DFT results

Within DFT (PBEsol), CoSi (cobalt monosilicide) in P63/mmc (wurtzite starting geometry) is found to have an electronic DOS in a window of about ±0.2 eV centered on the Fermi energy of 0.845 states/eV per atom and an E − E(P213) of 786.5 meV/atom.
When SnSe2 (P-3m1) is measured, the band gap is 1.02 eV. 1T-tin diselenide was studied in DFT-LDA, where its computed bandgap equals 0.19 eV.
Ti3Ta3Al2C4 in P3m1 was studied in r2SCAN+rVV10+SOC, where its electronic DOS in a window of about ±0.4 eV centered on the Fermi energy equals 0.329 states/eV per atom.
Within DFT (PBEsol), MnNbAs2 in P-3m1 ((0001) in-plane biaxial strain of +2%, no out-of-plane cell relaxation) is found to have an average nearest-neighbor distance ⟨dNN⟩ of 2.506 Å, a shortest Mn–X distance (X in the first shell) of 2.461 Å and a d_max from Mn to its first coordination shell of 2.461 Å.
Within WC, a free-standing 2D crystal of Zr2Sn2SSe7 is found to have an electronic DOS in a window of about ±0.2 eV centered on the Fermi energy of 0.195 states/eV per atom.
Within r2SCAN+rVV10, Ga2AlBN2As2 in P3m1 is found to have an electronic DOS in a window of about ±0.2 eV centered on the Fermi energy of 0.065 states/eV per atom.
Within PBEsol+D3(BJ), Ba2ZrTiO6 in P4/mmm (external pressure of 16 GPa) is found to have an atomic volume of 12.3 Å³/atom.
Within r2SCAN+rVV10, TaWSe4 in P-6m2 is found to have an E_f of -0.75 eV/atom.
Ca3P2 (calcium phosphide) in P-3m1 (-2% uniaxial strain parallel to [11-20]) was studied in GLLB-SC, where its electron band mass equals 0.70 mₑ.
Within DFT (PBEsol), WRu in P4/mmm is found to have an atomic volume of 14.6 Å³/atom.
Measurements on LaCl3 (P63/m) find an optical gap of 6.53 eV (10 K, luminescence excitation spectrum). LaCl3 in Fm-3m was studied in HSE06 hybrid DFT, where its computed bandgap equals 3.81 eV.
BaPbZr2O6 in Pmm2 was studied in DFT-LDA, where its electron band mass equals 0.68 mₑ.
Within DFT-LDA, RuCo2 in C2/m is found to have an electronic DOS in a window of about ±0.2 eV centered on the Fermi energy of 1.645 states/eV per atom, a spin polarization around the Fermi energy of -9.74 % and a highest spin magnetic moment among all atomic sites of 1.127 Bohr magnetons.
Measurements on unstrained CeB6 (CaB6 type, Pm-3m) find an ordered moment of 0.7 μB (for Ce, 1.3 K). Within DFT (PBE), CeB6 (cerium hexaboride) in Pm-3m (uniaxial ε_[111] = +1%, ε⊥ = 0) is found to have a highest spin magnetic moment among all atomic sites of 0.706 Bohr magnetons, an energy relative to the unstrained structure of 0.739 meV/atom and a uniaxial stress σ (positive in tension) of 2.576 GPa.
TaSbO5 in Cmcm was studied in DFT (PBE), where its computed min. direct gap equals 0.817 eV.
FeTeSe in Pmn21 was studied in DFT (PBEsol), where its cell length a equals 3.702 Å, its b equals 4.944 Å, its cell length c equals 5.939 Å, its ρ_calc equals 8.018 g/cm³, its average nearest-neighbor distance ⟨dNN⟩ equals 2.410 Å and its shortest Fe–X distance (X in the first shell) equals 2.379 Å.
In experiments on ZnTiO3 (R-3), the band gap is 3.1 eV. Within DFT-LDA, ilmenite-type ZnTiO3 in R-3 is found to have a computed min. direct gap of 3.079 eV.
EuGdBr5 in C2/c was studied in PBE+U, where its computed band gap on the k-point mesh, which may exceed the true gap (0 if below 0.1 eV) equals 2.82 eV.
Within DFT (PBEsol), MnFe2Pd4Pt5 in Pmm2 is found to have a net magnetization of 1.09 μB per atom.
Within PET-MAD-S 1.6+D3(BJ) (machine-learned potential), Bi2Sb2Se3Te3 in Cm is found to have a bulk elastic modulus of 32 GPa.
A free-standing 2D crystal of ZrS2 (zirconium disulfide) was studied in DFT (PBE), where its EA equals 5.27 eV.
Within DFT (PBEsol), In3PAs2 in P3m1 (remark: doubtful) is found to have a shear modulus (VRH average) of 25.30 GPa, an E_VRH of 66.41 GPa, a second-order elastic constant C11 of 96.36 GPa, a second-order elastic constant C12 of 46.46 GPa, a second-order elastic constant C13 of 33.87 GPa and a second-order elastic constant C33 of 110.0 GPa.
Within DFT (PBE), PbAl2ZrO6 in I-42m (at 10 GPa) is found to have an atomic volume of 10.1 Å³/atom.
Ta3NbC4 in Pm-3m (under biaxial strain of +2.4% in the (001) plane) was studied in DFT (PBE), where its lowest zone-centre optic mode frequency (negative when imaginary) equals 130.2 cm⁻¹.
As measured, ZrO2 (P21/c) has a volume of 11.70 Å³/atom (diffraction). Within DFT (PBEsol), anatase-type ZrO2 in I41/amd is found to have an atomic volume of 14.2 Å³/atom.
Within PBE0@PBE, PbSnCl4 in R-3m (under biaxial strain of -1.2% in the (11-20) plane) is found to have a computed min. direct gap of 4.819 eV.
Within PET-OMat-S (machine-learned potential), In4Ga2SbAs5 in C2 is found to have an E_f of -0.22 eV/atom.
Within PET-OMAD-S (machine-learned potential), Al4Hf3C6 in R-3m (under biaxial strain of -0.75% in the (0001) plane) is found to have an atomic volume of 11.7 Å³/atom.
Within rev-vdW-DF2, PdSeS in Pca21 (under biaxial strain of +1% in the (001) plane) is found to have a d_max from Se to its first coordination shell of 2.490 Å and a strain perpendicular to the (001) plane of -2.447 %.
ZrWN2 in R-3m was studied in DFT (PBE) (remark: doubtful: it includes the strain energy of another functional's geometry), where its E_f equals -0.78 eV/atom.
cubic double perovskite Sr2GaSbO6 was studied in HSE06 hybrid DFT, where its computed min. direct gap equals 2.810 eV.
Within revPBE, AuCu5Sn6 in P-3m1 (under biaxial strain of -3% in the (10-10) plane) is found to have an electronic DOS in a window of about ±0.4 eV centered on the Fermi energy of 0.318 states/eV per atom.